In the lab, MgZnO2 (alloy, P63mc) shows a band gap of 4.5 eV (film). According to PBEsol, the (11-20) surface of MgZnO2 in P3m1 (9.8 Å film) has a calculated band gap of 2.06 eV.
At the LDA level, the (010) surface of ScTiN2 in Pmmn (8.8 Å film) shows a surface energy γ of 1.54 J/m2.
At the PBEsol level, ZrVTe8 in P422 shows a magnetic moment per atom of 0.07 μB per atom.
According to PBE, RbCsTeBr6 in F-43m, cubic has a longitudinal sound velocity vl (polycrystalline) of 1.907 km s⁻¹, a transverse wave speed cT in a polycrystalline solid of 1.061 km s⁻¹ and a Debye temperature ΘD from the average sound velocity of 103.6 K.
At the PBE level, CuPt-ordered Ga2PAs shows a lattice constant a of 3.982 Å, a c lattice constant of 19.45 Å, a mass density of 4.577 g cm⁻³, an average distance from each atom to its closest neighbor of 2.411 Å and an average distance from Ga to its 4 nearest neighbors of 2.436 Å.
At the PBE level, a SiGeO4(110) slab in C2221, orthorhombic (5.0 Å thick film) (remark: doubtful: it includes the strain energy of another functional's geometry) shows a surface energy γ of 0.60 J/m2.
At the r²SCAN+rVV10 level, a N-on-Se substitution in YSeH in P-6m2, hexagonal (site fraction 1/8) (remark: doubtful: the moment doesn't fit the electron count, so bands are partly filled on this k-mesh) shows a calculated maximum bandgap in the neighbourhood of the Fermi energy of 1.934 eV and a calculated energy separation between the highest filled and lowest empty states of 0.000 eV.
According to PBEsol, the (110) surface of GaAlN2 in P4/mmm (10.3 Å film) has a calculated direct gap Eg,dir of 1.402 eV.
At the PBEsol+D3(BJ) level, Hg2TeS in P-4m2, tetragonal shows an energy of mixing ΔE_mix (reference states: HgTe and HgS, both in space group F-43m) of 29.58 meV/atom.
At the PBE+D3(BJ) level, a freestanding sheet of 1T-TiSe2 in P-3m1, trigonal (N = 3 layers) shows a cleavage energy Ecl of 0.60 J/m2.
At the PBE level, a Sn-on-Ta substitution in TaHfSrBaO6 in F-43m, cubic (site fraction 1/4) shows a lattice constant a of 8.272 Å, a ⟨d⟩ from the doped site to its 6 NNs of 2.078 Å and a volume change per atom of 0.507 %.
At the r2SCAN level, the neutral Al vacancy (site 1 of 2) in Al2AsSb in C222, orthorhombic (24-atom cell, chemical potentials of the pure elements) (remark: doubtful: it includes the strain energy of another functional's geometry) shows a formation energy of 3.37 eV.
According to SCAN, Pb substituting for Pt (8-fold site) in MnFe2Pt in Pmm2 (25% Pb) has a density of states within about 0.4 eV of the Fermi energy of 0.701 states/eV per atom, a spin polarisation in the vicinity of the Fermi level of -52.77 %, a net spin magnetization integrated over the cell of 39.14 μ_B and a largest on-site spin moment of 3.713 μ_B.
At the PBEsol level, a Nb-on-W substitution in Mo2W in P-3m1, trigonal (+1.2% biaxial strain in the (0001) plane (cubic {111}), 11.1% Nb substitution) shows a density of states within about 0.4 eV of the Fermi energy of 0.600 states/eV per atom.
According to PBE, Cd2AsBr in P3m1, trigonal has an atomic volume of 33.1 Å3/atom.
According to LDA, Zn2HgCdSe3S in Pm, monoclinic has an E_f of -0.52 eV atom⁻¹.